First-principles data

With r2SCAN+D3(BJ)-ATM, we obtain for Pu₂TaRh₉ (0001) (space group P3̄m1, trigonal) (6.8 Å slab) a calculated band gap of 0.0 eV.
Calculations on Ba₂CaPbSe₄ (space group P2/m, monoclinic) with HSE06 yield a calculated band gap of 2.7 eV.
With r2SCAN, we obtain for NaMgSb (001) (space group P4/nmm, tetragonal) (7.6 Å slab) a calculated band gap of 1.8 eV.
Calculations on Cu₂ZnO₃ (100) (space group Pmmn, orthorhombic) (5.9 Å slab) with PBEsol yield a calculated band gap of 0.0 eV.
Calculations on a two-dimensional crystal of SiSSe (space group P2₁/c, monoclinic) (3-layer-thick film) with HISS (remark: doubtful: the cell may not be fully relaxed) yield a calculated band gap of 4.3 eV.
Calculations on Ba₄Ag₂O (010) (space group P2₁/m, monoclinic) (11.7 Å slab) with HSE06 yield a calculated band gap of 0.0 eV.
With HISS, we obtain for Sn₅S₆ (010) (space group C2/m, monoclinic) (11.2 Å slab) a calculated band gap of 1.3 eV.
Calculations on Hf4C2AsSe (space group P-6m2) with rev-vdW-DF2 yield a calculated band gap of 0.0 eV.
With HSE06, we obtain for Ni₂InSn₃ (space group P4₂/mcm, tetragonal) a calculated band gap of 0.0 eV.
Calculations on the (110) surface of Mg4GaSn5 (space group P4/mmm) (4.7 Å film) with HSE06 yield a calculated band gap of 0.0 eV.
Calculations on SrCoSi (100) (space group P4/nmm, tetragonal) (3.9 Å slab) with r2SCAN+rVV10 yield a calculated band gap of 0.0 eV.
With LDA, we obtain for KNa₂AsO₄ (space group I4̄2m, tetragonal) a calculated band gap of 3.6 eV.
Calculations on TiV₂WN₂ (space group Imm2, orthorhombic) with HSE12 yield a calculated band gap of 0.0 eV.
With HSE06, we obtain for Ru₅PdGa₆ (001) (space group Immm, orthorhombic) (12.7 Å slab) a calculated band gap of 0.0 eV.
Calculations on ZrNiGe (001) (space group P4/nmm, tetragonal) (12.8 Å slab) with HSE06 yield a calculated band gap of 0.0 eV.
Calculations on Rh₃BSn (space group I4/mcm, tetragonal) with r2SCAN-L yield a calculated band gap of 0.0 eV.
Calculations on the (010) surface of URuB4 (space group Cmmm) (4.7 Å film) with r2SCAN+rVV10 yield a calculated band gap of 0.0 eV.
Calculations on Y₃BiO₄Se₂ (space group Amm2, orthorhombic) with HSE03+SOC yield a calculated band gap of 2.2 eV.
With BEEF-vdW, we obtain for V₅Pt₄Ni (space group P4/mmm, tetragonal) a calculated band gap of 0.0 eV.
Calculations on TiRh₂ (010) (space group Cmmm, orthorhombic) (11.8 Å slab) with HSE06 yield a calculated band gap of 0.0 eV.
With PBEsol, we obtain for Y₂Mn₃NiSi₄ (space group P4̄m2, tetragonal) a calculated band gap of 0.0 eV.
Calculations on Au₂AgCuIn (112̄0) (space group R3m, rhombohedral) (4.5 Å slab) with HSE06 yield a calculated band gap of 0.0 eV.
With HISS+SOC, we obtain for ordered InAs₀.₆Sb₀.₄ (100) (space group C2/m, monoclinic) (9.3 Å slab) a calculated band gap of 0.0 eV. In the lab, InAs0.6Sb0.4 (random alloy without CuPt ordering, F-43m) shows a band gap of 0.12 eV (film, 13 K, photoluminescence).
With PBEsol, we obtain for the (0001) surface of In2Te (space group P-3m1) (16.6 Å film) a calculated band gap of 0.0 eV.
With HSE06, we obtain for Hf₂Zr₄PtAu₃Ni₂Al₆ (space group Cm, monoclinic) a calculated band gap of 0.0 eV.
With r2SCAN, we obtain for Ta₅WRu₄ (space group P4/mmm, tetragonal) a calculated band gap of 0.0 eV.
With HSE06, we obtain for Ti5Ge (space group Cmmm) a calculated band gap of 0.0 eV.
With PBEsol+DMFT, we obtain for Ni₆In₂C (space group Fm3̄m, cubic) a calculated band gap of 0.0 eV.
With r2SCAN+SOC, we obtain for CaY₂Ag₆ (101̄0) (space group P6/mmm, hexagonal) (7.0 Å slab) a calculated band gap of 0.0 eV.
Calculations on MgHgZn2Se4 (space group I-42m) with GW (G0W0 from r2SCAN) yield a calculated band gap of 2.1 eV.
With HISS, we obtain for Pd₃Se₄ (space group C2/m, monoclinic) a calculated band gap of 0.0 eV.
With HISS, we obtain for AgCl (110) (space group P4₂/mnm, tetragonal) (22.5 Å slab) (remark: doubtful: the cells may differ in a second way, such as a distortion that only some of them made, so their differences needn't come from the stated change) a calculated band gap of 3.1 eV. In the lab, bulk AgCl (rock-salt, Fm-3m) shows a band gap of 3.2 eV (300 K, indirect).